DFT results

When fluorite-type Al2Cu in Fm-3m is calculated with r²SCAN+rVV10, the bulk modulus K is 108 GPa. Experimentally, Al2Cu (I4/mcm) has a bulk modulus of 117 GPa (powder, equation of state fit). When rhombohedral N2OI in R-3m is calculated with rev-vdW-DF2, the formation energy per atom is 1.56 eV atom⁻¹. We ran PBEsol on Mg2Cd2SeTe3 in Fmm2 (+2.4% biaxial strain in the (001) plane) (remark: without LO-TO splitting) and found that its highest optical phonon frequency at Γ is 263 cm⁻¹. When monoclinic ordered Ge0.25Si0.75O2 in C2 (+1.6% uniaxial strain along [010]) is calculated with r2SCAN, the direction-averaged hole mass mh (harmonic mean) is 2.402 m_e, the energy difference ΔE with respect to the unstrained lattice is 0.316 meV per atom and the stress along the uniaxial loading direction (positive for tension) is 0.792 GPa.